Calculated properties

## Sc3TaO7 (Cmcm)
DFT-HSE06 results
formation energy: -3.4 eV per atom

## MgGa2SiN4 (I-42m)
HSE06+D3 results
formation energy: -1.0 eV per atom

## orthorhombic calcium titanium oxide
r2SCANh results
formation energy: -3.5 eV per atom
measured: formation enthalpy -1661 kJ/mol (298 K, Kubaschewski's thermochemical tables)

## ordered Ba0.2Sr0.8O (I4/m)
DFT-r2SCAN results
formation energy: -2.9 eV per atom

## Se4N4 (C2/c)
r2SCAN+rVV10 results
formation energy: 0.8 eV per atom
measured: NSe (phase not stated): formation enthalpy 177 kJ/mol (298 K)

## BaAg2SiSe4 (I-42m)
DFT-HSE06 results
formation energy: -0.9 eV per atom

## Ba16Mn7SnI48 (P-1)
r2SCAN+U+rVV10 results
formation energy: -1.7 eV per atom

## Y2In (P63/mmc)
DFT-r2SCAN results
formation energy: -0.5 eV per atom

## Ta8Ru (R-3)
r2SCAN+rVV10 results
formation energy: -0.1 eV per atom

## yttrium heptatantalate (P-6c2)
DFT-r2SCAN results
formation energy: -3.2 eV per atom

## Ni2CrSe4 (Imma)
DFT-r2SCAN results
formation energy: -0.5 eV per atom

## Magnéli phase V5O9 (P-1)
r2SCAN+U+rVV10 results
formation energy: -2.5 eV per atom
measured: formation enthalpy -3393 kJ/mol (powder, 298.15 K, combustion calorimetry)

## ZrIr2 (Fd-3m)
DFT-r2SCAN results
formation energy: -0.7 eV per atom

## La7Cu16FeO32 (C2)
DFT-HSE06 results
formation energy: -1.6 eV per atom

## strontium lanthanum gallate (P212121)
DFT-HSE06 results
formation energy: -2.8 eV per atom

## Y4MgN3 (P63/mmc)
DFT-r2SCAN results
formation energy: -1.5 eV per atom